Simulation summary

| crystal | symmetry | case | experimental value | functional | result |
|---|---|---|---|---|---|
| CO2 | Pbcn | - | CO2 (Pa-3): bulk modulus 8 GPa (from measured speeds of sound) | LDA | bulk modulus 14 GPa |
| Cu2Ni3Pt | No. 164 | - | - | PBEsol+DMFT | largest lasting moment of a d shell in the paramagnet 0.325 μB; largest instantaneous moment of a d shell 1.035 μB; mass enhancement of the quasiparticles 1.998 |
| Zn4SSe3 | No. 38 | -1.5% strain applied along the [010] axis | - | PET-OMat-S (machine-learned potential) | energy relative to the unstrained cell 1.237 meV/atom; uniaxial stress, positive in tension -1.186 GPa |
| NbTaO5 | No. 6 | at a pressure of 2.5 GPa | - | PET-OMAD-S (machine-learned potential) | volume 13.6 Å³ per atom |